| compound | space group | case | method | remark | result | experimental value |
|---|---|---|---|---|---|---|
| WTeS | C2/m | 2D slab, 1 ML | HSE06@PBE | - | E_vac − E_VBM 4.96 eV | - |
| CdZnSeTe | R3m | neutral V_Cd, relative to the pure elements, supercell of 28 atoms | DFT (PBEsol) | doubtful: it includes the strain energy of another functional's geometry | formation enthalpy 3.14 eV | - |
| NaMgVO4 | Cmcm | - | CHGNet 0.3.0 (machine-learned potential) | - | elastic Debye temperature θ_D 473.7 K | - |
| (100)-oriented Y2ScInN4 surface | I-4m2 | 7.2 Å thick | PBE0+D3(BJ) | - | calculated smallest direct gap 2.685 eV | - |
| (11-20)-oriented InGaAlP3 surface | P3m1 | 7.9 Å thick | PET-MAD-S 1.6 (machine-learned potential) | - | surface energy σ 0.80 J/m² | - |
| Ge2SSe | - | neutral V_Ge (5-fold site) in a sheet, supercell of 36 atoms | DFT-LDA | - | calculated widest gap in the density of states around E_F 1.030 eV; calculated E_LUMO − E_HOMO 0.000 eV | - |
| AgCuAu2Sn2 | Immm | (100) surface, 6.1 Å film | DFT (PBE) | - | vacuum work function 4.32 eV | - |
| Sc3Al | P63/mmc | - | DFT (PBEsol) | - | density of states within about 0.4 eV of the Fermi energy 1.304 states/eV per atom | - |
| Bi2TiWO8 | C2 | N_O (site 4 of 4), dopant: N, 6.25% | DFT (PBE) | - | a-axis length 7.243 Å; length of lattice vector b 11.62 Å; unit cell dimension c 5.128 Å; avg. dopant–NN distance 1.982 Å; per-atom volume change ΔV/V_0 3.535 % | - |
| Re2S3Se | Pm | P_Se, 1 out of 4 | PBE+D3(BJ) | - | density of states within about 0.4 eV of the Fermi energy 0.301 states/eV per atom | - |
| AsSbSe2Te | R3m | 2D slab, layer count 2 | HSE06@PBE | doubtful | CBM depth below vacuum 4.57 eV | - |
| ScBiSb2Se3Te3 | - | Sn_Sb (next to 2 Se and 4 Te) in a sheet, 1 out of 4 | SevenNet-0 (machine-learned potential) | - | energy of substitution -0.33 eV | - |
| (11-20)-oriented hcp aluminum surface | P63/mmc | 5.7 Å thick | DFT (PBE) | - | density of states within about 0.2 eV of the Fermi energy 0.478 states/eV per atom | - |
| (001)-oriented PdAu4 surface | C2/m | 12.0 Å thick | DFT (PBEsol) | - | average nearest-neighbor distance ⟨d_NN⟩ 2.776 Å; separation of the film's two opposite outermost atomic planes 10.50 Å; smallest interatomic separation 2.753 Å | - |
| (100)-oriented Cr3Fe4 surface | C2/m | 4.1 Å thick | DFT (PBEsol) | doubtful | total magnetic moment per atom 1.92 μB per atom | - |
| stannite Cu2ZnGeS4 | I-42m | neutral Cu interstitial, 32-atom cell | r2SCAN meta-GGA | - | largest displacement of a host atom 0.144 Å | - |
| (11-20)-oriented Ge2STe surface | R3m | 10.0 Å thick | DFT (PBE) | - | CBM depth below vacuum 4.08 eV | - |
| AuCd-type MoIr | - | - | DFT (PBE) | - | density of states within about 0.2 eV of the Fermi energy 0.702 states/eV per atom; mean Fermi velocity ⟨v_F⟩ 5.512 10⁵ m/s | - |
| LaBC | I4mm | Lu_La, 1 out of 8 | rev-vdW-DF2 | - | density of states within about 0.4 eV of the Fermi energy 0.282 states/eV per atom | - |
| PdAuSn8 | C2 | - | DFT (PBE) | - | density of states within about 0.4 eV of the Fermi energy 0.427 states/eV per atom | - |
| Ti5Pd3Si8 | Pm | Ni_Pd (site 1 of 3), 1 out of 6 | DFT (PBEsol) | - | a-axis length 6.299 Å; length of lattice vector b 3.723 Å; unit cell dimension c 9.780 Å; mean distance between the dopant and its 7 nearest neighbours 2.491 Å; per-atom volume change ΔV/V_0 -0.951 % | - |
| hexagonal graphite (carbon) | - | 2D slab, layer count 5 | HSE06 hybrid DFT | doubtful | vacuum work function 4.37 eV | C (graphene monolayer, P63/mmc): work function 4.63 eV (monolayer, ultraviolet photoelectron spectroscopy) |
| beta-Cu2HgI4 | I-42m | - | DFT (PBE) | - | formation energy per atom -0.36 eV per atom | - |
| Ga4Al4P5As3 | Cm | neutral As-on-P antisite (site 1 of 5), 32-atom cell | TPSS | - | calculated widest gap in the density of states around E_F 1.303 eV; calculated E_LUMO − E_HOMO 1.303 eV | - |